B2 NpTe by HSE06 hybrid DFT → calculated bandgap energy 0.00 eV
CaSn2O3 (Pnma) by DFT-LDA → hole effective mass mh* harmonically averaged over directions 0.915 m_e
CdI2-type SiS2, two-dimensional crystal, 3L by rVV10 (remark: doubtful: two programs disagree under rVV10) → hole effective mass mh* harmonically averaged over directions 0.372 m_e
cubic K3Bi, Si-on-Bi substitution (Si_Bi), 1 in every 8 substituted by DFT (PBEsol) (remark: doubtful: the moment doesn't fit the electron count, so bands are partly filled on this k-mesh) → cell spin magnetic moment 1.25 Bohr magnetons, maximum local spin moment 0.710 Bohr magnetons
Ni2AuSe3 (P-3m1), Pd substituting for Ni (6-fold site), 1 in 12 by r2SCAN+rVV10 → density of electronic states g(E) within roughly 0.4 eV on either side of the Fermi level 0.324 states/eV per atom
Ti2Sn (P6_3/mmc), Pd-on-Sn substitution (Pd_Sn), 1 in every 12 substituted by DFT (PBEsol) → substitution energy E_sub 0.52 eV
MgLa2Pt3Zn4 (C222), Hg-on-Zn substitution (Hg_Zn) (site 1 of 3), 1 in every 12 substituted by r2SCAN meta-GGA → density of electronic states g(E) within roughly 0.4 eV on either side of the Fermi level 0.494 states/eV per atom
Ag3Zn3In (P6_3/m) by DFT (PBEsol) (remark: without LO-TO splitting) → highest phonon wavenumber at q = 0 (without LO–TO splitting) 174 1/cm
BaInGe (P3m1), (11-20) surface plane, 6.8 Å thick film by DFT (PBEsol) → surface energy γ 0.69 J/m²
YSi2 (P6/mmm), Li-on-Si substitution (Li_Si), 1 in every 16 substituted by DFT (PBEsol) → density of electronic states g(E) within roughly 0.4 eV on either side of the Fermi level 0.455 states/eV per atom
PdAl2 (Fm-3m), (110) surface plane, 6.2 Å thick film by HSE06 hybrid DFT (remark: doubtful) → density of electronic states g(E) within roughly 0.2 eV on either side of the Fermi level 0.559 states/eV per atom
Ta2Mn3Ge (R-3m) by r2SCAN meta-GGA → a 4.908 angstrom, c 11.99 angstrom
Ni2Mo3O8 (P63mc) by PBE0-1/3 → calculated largest energy gap near the Fermi level 4.218 eV, calculated highest occupied to lowest unoccupied eigenvalue gap 4.218 eV, maximum local spin moment 1.788 Bohr magnetons [experiment: band gap 1.7 eV (polar hexagonal A2Mo3O8 (kamiokite type), single crystal, optical transmittance), ordered moment 1.47 μB (hexagonal, polar honeycomb M2Mo3O8 type, single crystal, for Ni, 2 K, single-crystal neutron diffraction)]
BaPdIn (P2_13) by DFT (PBEsol) → bulk modulus B0 41 GPa
Zr2GaC (R3m), Ge-on-Ga substitution (Ge_Ga), 1 in every 7 substituted by BEEF-vdW → substitution energy E_sub -0.36 eV
SrPdIn (P-6m2), neutral Pd-site vacancy (V_Pd), supercell size: 36 atoms by r2SCAN meta-GGA → mean radial displacement of the defect's first coordination shell (positive outward) -0.053 angstrom, maximum host-atom displacement Δr_max 0.053 angstrom